DFT results

| compound | space group | case | measured | functional | remark | result |
|---|---|---|---|---|---|---|
| Bi$_{2}$SbAsSe$_{3}$Te$_{3}$ | - | nanosheet | - | GGA-PBEsol | doubtful | electron affinity χ 4.79 eV |
| VOCl | No. 59 | nanosheet, 1 layer | - | LDA | doubtful: it includes the strain energy of another functional's geometry | enthalpy of formation -1.97 eV per atom |
| SnHfGe$_{2}$ (tin hafnium germanide) | No. 160 | (11$\bar{2}$0) slab, 6.5 Å film | - | GGA-PBE | doubtful: the cells may differ in a second way, such as a distortion that only some of them made, so their differences needn't come from the stated change | workfunction 4.24 eV |
| fluorite-type PtAl2 | Fm-3m | (110) surface, 10.4 Å film | - | GGA-PBEsol | - | specific surface energy 1.52 J m-2 |
| (101) t-ZrO$_{2}$ surface | - | 5.9 Å film | ZrO2 (tetragonal, P42/nmc): mean surface energy 0.9 J/m² (powder, nanostructure, surface enthalpy, nanocrystalline, area from XRD crystallite size, oxide melt solution calorimetry) | LDA | doubtful: it includes the strain energy of another functional's geometry | specific surface energy 1.47 J m-2 |
| In$_{2}$AlGaO$_{6}$ (indium aluminum gallium oxide) | No. 146 | - | - | GGA-PBEsol | - | incompressibility 179 GPa |
| (110) 3C-SiC surface | No. 216 | 12.3 Å film, hydrogen-capped | - | rVV10 | - | ionisation energy 5.25 eV |
| (11$\bar{2}$0) wurtzite AlP surface | - | 13.5 Å film | - | PBEsol+D3(BJ) | doubtful: it includes the strain energy of another functional's geometry | specific surface energy 1.23 J m-2 |
| ScSbSe$_{2}$Te | - | nanosheet | - | LDA | doubtful | ionisation energy 4.76 eV |
| TaRu$_{2}$Al intermetallic | No. 123 | (110) slab, 6.5 Å film | - | r²SCAN | doubtful: it includes the strain energy of another functional's geometry | specific surface energy 2.64 J m-2 |
| β-Sn | I41/amd | (110) surface, 6.2 Å film | Sn (I41/amd): work function 4.42 eV | LDA | - | workfunction 4.37 eV |
| LiIn | Pm-3m | - | - | r²SCAN+D4 | - | DOS within ~0.2 eV of E$_{F}$ 0.281 states/eV per atom; average band velocity magnitude at E$_{F}$ 12.83 10⁵ m/s |
| IrPt2 | Immm | - | - | MACE-MPA-0 (machine-learned potential) | - | volume 15.1 Å3/atom |
| (110) zinc-blende ZnS surface | No. 216 | 11.4 Å film | - | LDA | doubtful: it includes the strain energy of another functional's geometry | specific surface energy 0.64 J m-2 |
| InGa3P2As2 | Pmm2 | neutral P vacancy (next to 2 Ga and 2 In), under +1% of biaxial strain in the (001) plane ({001} on the underlying tetragonal axes), 32-atom cell, from the pure elements | - | GGA-PBEsol | - | energy of formation 2.68 eV |
| GeC | No. 187 | nanosheet, 2 layers | - | GGA-PBEsol | - | theoretical smallest valence-to-conduction band gap at the same k-point 1.648 eV |
| ferroelectric TaLiO$_{3}$ | - | - | formation enthalpy -1416 kJ/mol (rhombohedral, powder, 298 K, oxide melt solution calorimetry with thermochemical cycle) | GGA-PBE | - | enthalpy of formation -2.71 eV per atom |
| (001) MnP-type PtSi surface | - | 14.8 Å film | - | GGA-PBEsol | - | specific surface energy 1.72 J m-2 |
| (001) orthorhombic W$_{2}$C surface | - | 7.8 Å film | W2C (phase not stated): work function 4.58 eV (Richardson value, A = 190 A/cm2K2, thermionic emission) | r²SCAN | - | workfunction 3.98 eV |
| Ti2CrN3 | Immm | - | - | HSEsol | - | largest on-site spin moment 2.228 μB |
| AuPS4 | I-4 | (100) surface, 6.6 Å film | - | r²SCAN | - | electron affinity χ 5.21 eV |
| (11$\bar{2}$0) Ge$_{3}$C surface | No. 160 | 5.4 Å film | - | GGA-PBE | - | workfunction 4.54 eV |
| ScInAlAs$_{3}$ (scandium indium aluminum arsenide) | No. 156 | neutral In self-interstitial, 24-atom cell, from the pure elements | - | PET-OMat-S (machine-learned potential) | - | energy of formation 0.97 eV |
| (11$\bar{2}$0) MgGeN$_{2}$ surface | No. 156 | 9.6 Å film | - | GGA-PBEsol | - | electron affinity χ 4.01 eV |